First-principles data

Formula & Symmetry & System & Theory & Remark & Result & experimental value \\
\hline
In5N2PAs2 & R3m & - & PET-OMAD-S (machine-learned potential) & - & incompressibility 72 GPa & - \\
Nb2SiC & P63/mmc & - & DFT (PBEsol) & - & mean atomic volume 13.6 Å³ per atom & - \\
ZnPd₂Mg₂ & Immm & - & HSE06 hybrid DFT & - & mean atomic volume 17.3 Å³ per atom & - \\
Cd₂BaCs₂Se₄ & C2/m & +2.4% uniaxial strain along [100] & r2SCAN meta-GGA & - & energy difference ΔE with respect to the unstrained lattice 2.473 meV atom⁻¹; longitudinal stress in uniaxial tension (+) or compression (−) 0.902 GPa & - \\
TeO2 & C2 & - & BEEF-vdW & doubtful: it relaxed to a cell whose proportions differ from the given one's by over 8% & mean atomic volume 17.3 Å³ per atom & TeO2 (P41212): volume = 14.70 Å³/atom (diffraction) \\
scheelite-type WBaO₄ & I4₁/a & -1% biaxial strain in the (001) plane & HSE06 hybrid DFT & - & calculated smallest valence-to-conduction band gap at the same k-point 6.418 eV & - \\
TaPd & P4/nmm & +1.6% uniaxial strain along [100] & SevenNet-0 (machine-learned potential) & - & energy difference ΔE with respect to the unstrained lattice -0.134 meV atom⁻¹; longitudinal stress in uniaxial tension (+) or compression (−) -0.159 GPa & - \\
Cs2Al2As2S & C2/m & at 8 GPa & r²SCAN+SOC & - & mean atomic volume 24.7 Å³ per atom & - \\